DFT results

At the GGA-PBE level, AlAsGa3Sb3 (space group Amm2) (+1.2% biaxial strain in the (001) plane) shows a maximum first-shell Sb–neighbour separation r_max of 2.721 Å and an ε⊥ (normal to the (001) plane) of -1.138 %.

According to HSE, GaScCl6 (space group R3) has a calculated lowest direct bandgap of 4.809 eV.

At the HSE06@PBE level, a two-dimensional (2D) nanosheet of BiSbSeTe2 shows a calculated lowest direct bandgap of 1.424 eV.

According to r²SCAN, 1T-HfS2 (space group P-3m1) (-3% biaxial strain in the (0001) plane) has a me* of 0.46 m₀.

At the r2SCAN+rVV10 level, a sheet of Hf2ZrS2Se4 (+1.5% uniaxial strain in its plane, at right angles to a shortest lattice vector) (remark: doubtful) shows a CBM depth below vacuum of 5.0 eV.

According to HSE06@PBE, CdHgZn2S4 (space group P1) (P1 order with 58% unlike pairs) has a calculated band gap of 2.0 eV.

According to rev-vdW-DF2, SeTe3W2 (space group P3m1) (at 6 GPa) has a volume of 23 Å3/atom.

At the GLLB-SC level, MoSeTe (space group P-3m1) shows a hole effective mass mh* harmonically averaged over directions of 1.243 m₀.

According to MACE-MPA-0 (machine-learned potential), the iridium cobalt nickel silicide Ir2CoNi5Si8 (space group Pm) (+2% uniaxial strain along [010]) has a strain energy of 0.917 meV per atom and a σ (uniaxial, tension positive) of 1.172 GPa.

At the GGA-PBE level, C3Mo3Sn2Zr2 (space group P3m1) (at 3 GPa) shows a volume of 18 Å3/atom.

According to PBE+D3(BJ), TiCl2 (space group P-3m1) has a volume of 19 Å3/atom.

According to GGA-PBE, alpha-BiB3O6 (space group C2) (+2.25% biaxial strain in the (100) plane) has a volume of 13 Å3/atom. Measurements on unstrained BiB3O6 (C2) find a volume of 11.13 Å³/atom (diffraction).

At the DFT-LDA level, B2 NiAl (space group Pm-3m) (+1% uniaxial strain along [111]) (remark: without LO-TO splitting) shows a top zone-centre optical mode of 319 cm⁻¹.

According to EAM (force field), Fe3Ag (space group Pm-3m) has a VRH shear modulus G of 42.30 GPa, an isotropic Young's modulus in the Voigt–Reuss–Hill (VRH) scheme of 112.8 GPa, an elastic tensor component C11 of 144.1 GPa, an elastic tensor component C12 of 96.62 GPa, an elastic tensor component C44 of 62.26 GPa and a ν (Hill average) of 0.333.

At the DFT-LDA level, ferroelectric LiO3Ta shows an a-axis lattice constant of 5.086 Å, a c lattice constant of 13.69 Å, a crystallographic density Dx of 7.665 g/cm^3 and a mean nearest-neighbour (NN) spacing of 1.932 Å. In the lab, LiO3Ta (R3c) shows a = 5.154, c = 13.781 Å (single crystal, 298 K, congruent composition) and a density of 7.45 g/cm³ (3m, single crystal).

At the GGA-PBE level, Au2MgS4Si (space group Pmn21) shows a formation energy per atom of -0.5 eV atom⁻¹.

At the GGA-PBEsol level, the titanium oxide TiO2 (space group P42/nmc) (on the lattice of HfO2) shows a me* of 0.68 m₀. Experimentally, unstrained TiO2 (anatase, I41/amd) has an electron mass of 1 m_e (smallest effective mass, slightly oxygen-deficient).

According to HSE06@PBE, the indium gallium nitride InGaN2 (space group P3m1) has a calculated lowest direct bandgap of 1.323 eV. In experiments on In0.5Ga0.5N (alloy, wurtzite, P63mc), the band gap is 1.75 eV (film, 295 K, optical absorption).

At the GGA-PBEsol level, TaTiWMo intermetallic (space group Pmmn) shows a volume of 16 Å3/atom.

According to GGA-PBEsol, cubic perovskite O3PbSn (space group Pm-3m) (at 9 GPa) has a volume of 13 Å3/atom. Measurements on O3PbSn (Fd-3m) at ambient pressure find a volume of 15.39 Å³/atom (diffraction).

According to vdW-DF-cx, NaNbF3 (space group Pm-3m) (at 12 GPa) has a density of electronic states g(E) within roughly 0.2 eV on either side of the Fermi level of 0.968 states/eV per atom.

At the DFT-LDA level, CuPt (space group P4/mmm) (at 6 GPa) shows a mean Fermi velocity ⟨vF⟩ of 4.094 10⁵ m/s.

At the r²SCAN level, MoB-type BW (-1.6% biaxial strain in the (001) plane) shows a volume of 10 Å3/atom. Experimentally, unstrained BW (I41/amd) has a volume of 10.27 Å³/atom (diffraction).

According to PBE+U, Mn2O14Pb3Si4 (space group P321) has a net magnetic moment μ of 0.3 Bohr magnetons per atom.